## PbSnSTe (space group #160)
DFT-PBE results
remark: doubtful: the gap is so narrow that the bands may be inverted
harmonic average of the effective mass of holes over crystal directions: 0.105 m_0

## Sc2AlGaN4 (space group #156), superlattice with a 1 + 1 repeat
PET-OMAD-S (machine-learned potential) results
volume: 12.5 Å³/atom

## MoTe2, sheet, two layers, parallel, Te over Te
hybrid DFT (HSE06) results
calculated minimum direct band gap: 1.622 eV

## B2 CuPd (space group #221), superlattice with a 1 + 1 repeat
DFT (r2SCAN) results
volume: 13.3 Å³/atom
observed: CuPd (Pm-3m): volume = 13.34 Å³/atom (diffraction)